DFT results

| compound | symmetry | case | experiment | theory | remark | result |
|---|---|---|---|---|---|---|
| In2Pd3Zn | P4/mmm | fixed Mg2Pd3Zn cell | - | GGA-PBEsol | - | ab-plane electron-phonon resistivity at room temperature 8.898 uOhm cm; c-axis resistivity due to electron-phonon scattering at room temperature 7.973 uOhm cm; e-ph coupling constant 0.383; electronic mean free path ℓ at room temperature 14.29 nm |
| TaMoRuPt | Pmmm | - | - | HSE | - | density of electronic states g(E) within roughly 0.2 eV on either side of the Fermi level 0.524 states/eV per atom; ⟨vF⟩ 7.607 10⁵ m/s |
| gallium niobate | C2/m | +3% (010) biaxial strain | unstrained GaNbO4 (C2): volume = 12.59 Å³/atom (diffraction) | r2SCAN+rVV10 | - | volume 12.8 A^3/atom |
| Ag4TiTeS3 | Cm | - | - | PET-OMat-S (machine-learned potential) | - | bulk elastic modulus 39 GPa |
| Ta2ZrVN4 | P4mm | - | - | r²SCAN | not the ground state; doubtful | E_f -1.24 eV/atom |
| ordered Sc0.2Ga0.8N | I-4m2 | - | - | MS-PBEl | - | calculated minimum direct band gap 1.976 eV |
| CdRh2 | Fd-3m | - | - | HSE | - | density of electronic states g(E) within roughly 0.2 eV on either side of the Fermi level 0.606 states/eV per atom |
| ordered Cd0.25Zn0.75O | P-4m2 | - | - | LDA | - | lowest optical phonon frequency at Γ (imaginary shown as negative) 65.21 cm⁻¹ |
| fluorine | P6_3/m | external pressure of 2 GPa | - | CAM-B3LYP | - | calculated minimum direct band gap 10.18 eV |
| In3AlSb2As2 | R3m | +1.2% (0001) biaxial strain | - | HSE | - | volume 30.7 A^3/atom |
| ordered Cs0.5Rb0.5Te | Pmc2_1 | +2% (001) biaxial strain, out-of-plane dimension fixed | - | GGA-PBEsol | - | energy difference ΔE with respect to the unstrained lattice 2.895 meV/atom; average in-plane stress (tensile positive) 0.533 GPa |
| BeHg2ZnTe4 | R3m | - | - | PET-OMat-S (machine-learned potential) | - | lowest optical phonon frequency at Γ (imaginary shown as negative) 19.58 cm⁻¹ |
| Tl2CaGeS4 | I-42m | - | - | LDA | - | volume 23.5 A^3/atom |
| Cu4Sn | I4/m | +1.6% biaxial strain in the (001) plane | - | GGA-PBEsol | - | density of electronic states g(E) within roughly 0.2 eV on either side of the Fermi level 0.266 states/eV per atom; average in-plane stress (tensile positive) 1.147 GPa |
| CdSnSeO6 | P312 | - | - | PBEsol+D3 | - | E_f -0.99 eV/atom |
| LaY2Sn | P4/mmm | - | - | LDA | doubtful | ⟨vF⟩ 3.127 10⁵ m/s |
| SbInO3 | Pna2_1 | - | - | r²SCAN | - | me* 1.34 m_0 |
| Au3TaSe4 | P-43m | - | - | PET-MAD-S 1.6 (machine-learned potential) | - | bulk elastic modulus 44 GPa |
| Zn4Cu4As3P | I4mm | - | - | r²SCAN | - | volume 15.1 A^3/atom |
| Sr3TaN3 | Cmcm | on the lattice of Ca3TaN3 | - | SG4 | doubtful | mean high-frequency relative permittivity 7.922; direction-averaged n(0) 2.815 |
| SrAg2S2 | I4_1/amd | uniaxial strain ε = +2% along [110] | - | GGA-PBEsol | - | energy difference ΔE with respect to the unstrained lattice 0.939 meV/atom; stress along the uniaxial loading direction (positive for tension) 0.656 GPa |
| Sr2H4SeS3 | Cm | - | - | PET-MAD-S 1.6+D3(BJ) (machine-learned potential) | - | G_VRH 8.09 GPa; Hill-averaged Young's modulus 21.04 GPa; maximum phonon frequency at Γ (simulation cell) 2737 cm⁻¹; enthalpy of mixing ΔH_mix from the P-3m1 end members SrH2S2 and SrH2Se2 1.374 meV/atom; Poisson's ratio (Hill) 0.300 |
| B2NP | R3m | - | - | GGA-PBEsol | - | lowest optical phonon frequency at Γ (imaginary shown as negative) 289.1 cm⁻¹ |
| Hf3SSe2Te3 | P3m1 | -3% (0001) biaxial strain | - | rVV10 | - | lowest optical phonon frequency at Γ (imaginary shown as negative) 17.98 cm⁻¹ |